First-principles data

1. AgNi3Al4 (Cmmm, orthorhombic): PBEsol+DMFT largest lasting moment of a d shell in the paramagnet 0.041 μB, largest instantaneous moment of a d shell 0.931 μB, mass enhancement of the quasiparticles 1.117
2. rutile germanium(IV) oxide, (110) biaxial strain, ε = +2%: PBE0 theoretical smallest direct gap 3.857 eV; vs lab value: unstrained GeO2 (rutile, P42/mnm): optical gap 5.35 eV (direct-allowed transition)
3. CsTaOBrF3 (P1): rVV10 density 4.983 g/cm³, mean distance to the nearest neighbour 2.156 Å, lattice constant a 3.969 Å, lattice constant b 6.261 Å, lattice constant c 7.153 Å, mean distance from the F site to its first shell of neighbours 1.957 Å
4. Lu2Mn3NiSn4 (C222, orthorhombic), cell parameters taken from Lu2Mn3NiGe4: r²SCAN (remark: doubtful: a control may not isolate what it is meant to, or may not be quite as described) density of states within about 0.2 eV of the Fermi level 0.561 states/eV per atom, spin polarisation near the Fermi level -17.79 %, largest spin moment on one atom 3.095 μB
5. SrNiCu2 (R3m, rhombohedral): rev-vdW-DF2+SOC density of states within about 0.2 eV of the Fermi level 0.477 states/eV per atom
6. Hf2ZnGa5 (Cmmm, orthorhombic): HSE06 (remark: doubtful: the cell and its end members may not have kept one structure) energy of mixing from HfGa3 and HfZn3 in the I4/mmm structure 24.08 meV/atom
7. tellurium disulfide (C2, monoclinic), at p = 1 GPa: HSE06 theoretical band gap 1.7 eV
8. Ca3Pd2 (Immm, orthorhombic): PBEsol energy of formation -0.5 eV/atom
9. Hg2Cd2SeTe3 (Fmm2): r²SCAN energy of formation -0.4 eV/atom
10. Cs2MgPbSe4 (I-42m, tetragonal): MS-B86bl theoretical smallest direct gap 1.544 eV
11. SrRhF6 (R-3, rhombohedral): SevenNet-l3i5 (machine-learned potential) elastic constant C44 21.85 GPa, Poisson's ratio (Hill average) 0.197, longitudinal speed of sound in a polycrystal 2.804 km/s, transverse speed of sound in a polycrystal 1.722 km/s, elastic Debye temperature 221.2 K
12. VZn (P2_1/m, monoclinic), cell parameters taken from VCu: PBEsol phonon-limited resistivity at 300 K 28 μΩ cm
13. GaAl2N3 (I-4m2, tetragonal), uniaxially strained by -4.5% along [001], zero transverse strain: PBE0 theoretical band gap 5.3 eV; vs lab value: GaAl2N3 (alloy, P63mc): band gap 4.87 eV (film, optical transmittance and reflectance)
14. MgYIr4 (F-43m, cubic): r2SCAN+SOC density of states within about 0.2 eV of the Fermi level 0.892 states/eV per atom
15. KNaZn2Bi2 (P4mm): PET-MAD-S 1.6 (machine-learned potential) elastic constant C44 9.33 GPa, Poisson's ratio (Hill average) 0.249, longitudinal speed of sound in a polycrystal 2.277 km/s, transverse speed of sound in a polycrystal 1.317 km/s, elastic Debye temperature 141.7 K
16. TiMnIrNi (Pmmm, orthorhombic): PBEsol (remark: not the ground state; doubtful: it relaxed to a cell whose proportions differ from the given one's by over 8%; without LO-TO splitting) top optical phonon 288 cm-1
17. LiInSSe (I2_12_12_1, orthorhombic), uniaxial [100] strain of -3%: r²SCAN static permittivity 8
18. MgFePt2 (P4/mmm, tetragonal), (001) biaxial strain, ε = -0.5%: r²SCAN strain normal to the (001) plane 0.508 %
19. CaInN (P4/nmm): HSE06 density of states within about 0.2 eV of the Fermi level 0.100 states/eV per atom
20. ZnNi2AuN (P4/mmm, tetragonal), cell parameters taken from MgNi2AuN: HSE06 (remark: doubtful; without LO-TO splitting) top optical phonon 558 cm-1
21. Ti6NbMoC4 (R3m): LDA energy of formation -0.6 eV/atom
22. TaCuGa2 (P4/mmm, tetragonal): LAK volume 15 Å³/atom
23. SnCoGe (F-43m, cubic): LDA density of states within about 0.2 eV of the Fermi level 0.485 states/eV per atom, shear modulus (Hill average) 38.09 GPa, Young's modulus (Hill average) 104.2 GPa, elastic constant C11 197.9 GPa, elastic constant C12 97.50 GPa, elastic constant C44 31.63 GPa
24. TiIr (Pm-3m, cubic): HSE06 energy of formation -0.9 eV/atom